With RPBE, we obtain for ordered Sn0.25Ge0.75O2 (C2/m) (uniaxially strained by -1% along [001]) a mean electron effective mass of 0.24 m_e.

Calculations on Co4InGaO7 (P6_3/mmc) with PBE+U yield a lattice constant a of 3.344 Å and a lattice constant c of 32.80 Å.

Calculations on PbZnSSe (R3m) with DFT (PBEsol) yield a density of 5.760 g/cm³, a mean distance to the nearest neighbour of 2.489 Å, a lattice constant a of 4.042 Å, a lattice constant c of 23.45 Å and a mean distance from the Pb site to its 4 nearest neighbours of 2.868 Å.

With DFT (r2SCAN), we obtain for W3Mo5N8 (P-3m1) (-3% uniaxial strain along [1-100], other dimensions held) a theoretical band gap of 0.00 eV.

Calculations on HfNb3Si3Ge (Pm) with DFT (PBEsol) yield a density of states within about 0.2 eV of the Fermi level of 0.553 states/eV per atom.

Calculations on Li2BiAsF12 (P-1) with DFT (r2SCAN) yield a formation energy of -2.47 eV/atom.

Calculations on Cs2Pb2Br3I3 (Pmm2) with HSE06@PBE yield a theoretical smallest direct gap of 2.137 eV. Experimentally, Cs2Pb2Br3I3 (alloy, Pnma) has a band gap of 2.17 eV (film, 295 K, optical absorption).

Calculations on TiTa5C6 (P-3m1) with PET-OMAD-S (machine-learned potential) yield a bulk modulus of 293 GPa.

Calculations on CaCd2 (Imma) (at the lattice parameters of CaZn2) with DFT (PBEsol) yield a mean distance to the nearest neighbour of 2.727 Å and a mean distance from the Cd site to its 4 nearest neighbours of 2.629 Å.

With DFT (PBE), we obtain for double perovskite Ba2MgWO6 (Fm-3m) (uniaxially strained by -4.5% along [001]) a lowest optical phonon at the zone centre (negative if imaginary) of 92.07 cm⁻¹, a mean electronic relative permittivity of 4.521, a long-wavelength refractive index (mean over directions) of 2.126 and a birefringence (extraordinary less ordinary index) of -0.014.

With DFT-LDA, we obtain for Fe3Ni3Si2 (Pmmm) (under biaxial strain of +2% in the (100) plane, other dimensions fixed) a net magnetic moment of 0.79 μB/atom.

With HSE06@PBE, we obtain for GaAl2As3 (Imm2) (+2% isotropic strain within the (001) plane) a theoretical band gap of 1.84 eV.

Calculations on ordered Sn0.25Si0.75 (R3m) with DFT (PBEsol) yield a volume of 23.3 Å³/atom.

With DFT (r2SCAN), we obtain for ordered Mg0.5Hg0.5S (R3m) (+3% isotropic strain within the (0001) plane) a volume of 25.1 Å³/atom.

Calculations on In2GaAlO6 (R3) (uniaxially strained by +2% along [0001]) with HSE06@PBE yield a theoretical smallest direct gap of 3.776 eV.

With LAK, we obtain for BiTiO3 (R3m) a density of states within about 0.2 eV of the Fermi level of 0.662 states/eV per atom.